DFT results

We ran vdW-DF2 on TaAg (Cmmm) and found that its volume is 19.2 Å³ per atom. Experimentally, unstrained BaZrO3 (Pm-3m) has a volume of 14.73 Å³/atom (diffraction). We ran revPBE on cubic BaZrO3 (Pm-3m) (-2.4% uniaxial strain along [111]) and found that its volume is 15.2 Å³ per atom. As measured, MgF2 (P42/mnm) has a volume of 10.87 Å³/atom (diffraction). When MgF$_2$ (P-3m1) is calculated with r2SCAN+D4, the volume is 11.6 Å³ per atom. When Pb7GeO8 (Cm) is calculated with LDA, the volume is 17.2 Å³ per atom. We ran PET-OMat-S+D3(BJ) (machine-learned potential) on HfSSe (P3m1) (+4.5% axial strain in the [0001] direction) and found that its volume is 23.9 Å³ per atom. We ran SevenNet-0 (machine-learned potential) on Au$_3$CuSn$_4$ (C2/m) (under biaxial strain of -1% in the (001) plane) and found that its volume is 22.6 Å³ per atom. We ran PET-MAD-S 1.6 (machine-learned potential) on CaMgTe$_2$Se$_8$ (I-4) (pressure: 2 GPa) and found that its volume is 25.4 Å³ per atom. When BaSr$_2$Ru$_3$O$_9$ (P4/mmm) (-3% axial strain in the [100] direction) is calculated with MACE-MPA-0 (machine-learned potential), the volume is 12.8 Å³ per atom. We ran PET-MAD-S 1.6 (machine-learned potential) on In3GaO6 (R3) (+1.2% uniaxial strain along [0001]) and found that its volume is 12.0 Å³ per atom. We ran PBEsol on HgBe$_3$S$_3$Se (P3m1) and found that its volume is 17.3 Å³ per atom. We ran MACE-MPA-0 (machine-learned potential) on YCoGa$_5$ (P4/mmm) and found that its volume is 17.5 Å³ per atom. When Na3NbSe4 (I-43m) is calculated with r2SCAN, the volume is 25.9 Å³ per atom.